First-principles data

CsGdZnTe3 (space group Cmcm) | vdW-DF3-opt2 | unit-cell parameter a: 4.407 Å | b-axis lattice constant: 16.609 Å | c lattice constant: 11.680 Å; vs experiment: a = 4.416, b = 16.715, c = 11.699 Å (153 K, diffraction, on the paper's own axes)
α-Mg | BLYP | unit-cell parameter a: 3.218 Å | c lattice constant: 5.231 Å; vs experiment: a = 3.2 Å (hcp)
sulvanite Cu$_3$VS$_4$ (space group P$\bar{4}$3m) | LDA (remark: without LO-TO splitting) | maximum zone-center phonon frequency (no LO-TO splitting): 460 1/cm
L21 Pd$_2$TiIn | PET-OMATPES (a learned potential that was trained on r2SCAN), at its own relaxed structure and not DFT's | average volume per atom: 16.5 Å3/atom